WC predicts that a (10-10) slab of CdI2-type NiTe2 (16.6 Å thin film) has a work function of 4.75 eV. As measured, NiTe2 (P-3m1) has a work function of 4.5 eV (single crystal, (0001) face, 300 K, low-energy cutoff in two-photon photoemission).